First-principles data

HSE06 run on BiMg₂InN₄ (Pmn2₁) finished: calculated band gap = 1.4 eV
DD-r²SCANH with spin-orbit coupling run on Ba2Bi2O5 (P21/c) finished: calculated band gap = 3.4 eV
r²SCAN, at 300 K with vibrations run on Sc₃Ni₄Ge₂Si₂ (Immm) finished: volume at 300 K with vibrations by r2SCAN = 14.76 Å³ per atom
linear response in r²SCAN run on ScMo₂ (Fd3̄m) finished: electron-phonon coupling λ = 0.61
a fit to the RPA's screening (on r²SCAN's bands) run on orthorhombic AgInS₂ finished: inverse range of the screening = 1.22 Å⁻¹
r2SCAN run on Cu6ZnFe2Si3S12 (I-4) finished: volume = 18 Å³ per atom
r2SCAN run on Li₃LuP₂ (P3̄m1) finished: lattice thermal conductivity in its best direction at 300 K by the Boltzmann equation in r2SCAN = 4.77 W/(m K)
r2SCAN run on Mo₃Si₄(103) surface (I4/mmm) finished: surface energy = 2.5 J/m²
r2SCAN run on Er₃Tl(010) surface (Pnma) finished: surface energy = 1.1 J/m²
r2SCAN run on Fe₆IrSi(111) surface (P4/mmm) finished: work function = 4.5 eV
r²SCAN+rVV10 run on Cd₄TeSe₃(331) surface (P4̄3m) finished: surface energy = 0.5 J/m²
HSE06+D3 run on CuAu-I InAlAs₂ finished: calculated band gap = 1.7 eV
r²SCAN+rVV10 run on CuPtTe₄ (P2/m) finished: volume = 24 Å³ per atom
strained cells' levels (r²SCAN, without spin-orbit coupling) run on AgGaTe2 (I-42d), temperature: 300, bands: hse06, carriers: electrons, doping: 19 finished: electrons' deformation potential = 6.5 eV
r2SCAN run on antiperovskite Sc₃InN (Pm3̄m) finished: volume = 18 Å³ per atom; vs lab value: volume = 17.60 Å³/atom (diffraction)
r²SCAN's bands fitted to HSE06's (with spin-orbit coupling) run on Cu₂Ga₂TeSe₃ (C2) finished: band gap of the bands used, in HSE06 with spin-orbit coupling = 1.24 eV